First-principles data

- Ca3Ba4 (I4/mmm, no. 139): r²SCAN largest atom-resolved magnetic moment 0.09 μ_B, saturation magnetic polarisation J_s 0.00 T, abs(P(E_F)) 0.00 %
- CoTh3Si2 (Pnma, no. 62): r²SCAN largest atom-resolved magnetic moment 0.79 μ_B, saturation magnetic polarisation J_s 0.09 T, abs(P(E_F)) 22 %, energy advantage of parallel spin alignment over the best alternative arrangement 19 meV per magnetic atom
- ZrDySb (I4/mmm, no. 139): r²SCAN (remark: 4f moments left out; the magnetic order is undecided) largest atom-resolved magnetic moment 0.05 μ_B, saturation magnetic polarisation J_s 0.03 T, abs(P(E_F)) 11 %, energy advantage of parallel spin alignment over the best alternative arrangement 0.0 meV per magnetic atom; vs expt.: ordered moment = 4.6 μB (powder, for Dy, 2 K, neutron diffraction)
- NbBi15Lu16O48 (P1, no. 1): r²SCAN (remark: the magnetic order is undecided) largest atom-resolved magnetic moment 0.89 μ_B, saturation magnetic polarisation J_s 0.02 T, energy advantage of parallel spin alignment over the best alternative arrangement 0.0 meV per magnetic atom
- Co8N (Fm-3m, no. 225): r²SCAN largest atom-resolved magnetic moment 2.12 μ_B, saturation magnetic polarisation J_s 1.70 T, abs(P(E_F)) 68 %, energy advantage of parallel spin alignment over the best alternative arrangement 63 meV per magnetic atom
- MoTaO5 (C2/c, no. 15): r2SCAN+U+rVV10 largest atom-resolved magnetic moment 0.52 μ_B, saturation magnetic polarisation J_s 0.00 T, energy advantage of parallel spin alignment over the best alternative arrangement -1 meV per magnetic atom
- GdCuGe (P63/mmc): r²SCAN (remark: the magnetic order is undecided) largest atom-resolved magnetic moment 7.06 μ_B, saturation magnetic polarisation J_s 1.40 T, abs(P(E_F)) 73 %, energy advantage of parallel spin alignment over the best alternative arrangement 0.0 meV per magnetic atom
- FeCo16Ge7O32 (Cm, no. 8): HSE (remark: the magnetic order is undecided) largest atom-resolved magnetic moment 3.75 μ_B, saturation magnetic polarisation J_s 0.89 T, energy advantage of parallel spin alignment over the best alternative arrangement -26 meV per magnetic atom
- Sm2CuMnO6 (P21/c): HSE (remark: 4f moments left out) largest atom-resolved magnetic moment 2.62 μ_B, saturation magnetic polarisation J_s 0.41 T
- ZrIn31Sb32 (P-43m): r2SCAN+rVV10 (remark: the magnetic order is undecided) largest atom-resolved magnetic moment 0.50 μ_B, saturation magnetic polarisation J_s 0.00 T, abs(P(E_F)) 0.00 %
- Fe7Mn (I4/mmm, no. 139): r²SCAN largest atom-resolved magnetic moment 3.46 μ_B, saturation magnetic polarisation J_s 2.67 T, abs(P(E_F)) 61 %, energy advantage of parallel spin alignment over the best alternative arrangement 19 meV per magnetic atom
- MoHf15Y16O56 (R-3m, no. 166): r²SCAN (remark: the magnetic order is undecided) largest atom-resolved magnetic moment 1.05 μ_B, saturation magnetic polarisation J_s 0.02 T
- FeTi16Sn3O40 (P1): HSEsol (remark: the magnetic order is undecided) largest atom-resolved magnetic moment 3.25 μ_B, saturation magnetic polarisation J_s 0.08 T
- RuLaBa2O6 (C2/m, no. 12): r²SCAN largest atom-resolved magnetic moment 1.61 μ_B, saturation magnetic polarisation J_s 0.00 T, energy advantage of parallel spin alignment over the best alternative arrangement -33 meV per magnetic atom; vs expt.: ordered moment = 1.96 μB (for Ru, give or take 0.1, by neutron diffraction)
- Al7W8TcO32 (Cm): r2SCAN+U (remark: the magnetic order is undecided) largest atom-resolved magnetic moment 1.53 μ_B, saturation magnetic polarisation J_s 0.05 T, energy advantage of parallel spin alignment over the best alternative arrangement 0.0 meV per magnetic atom
- CaCu3Mn3RuO12 (R-3): r²SCAN largest atom-resolved magnetic moment 2.43 μ_B, saturation magnetic polarisation J_s 0.51 T, abs(P(E_F)) 30 %, energy advantage of parallel spin alignment over the best alternative arrangement 8 meV per magnetic atom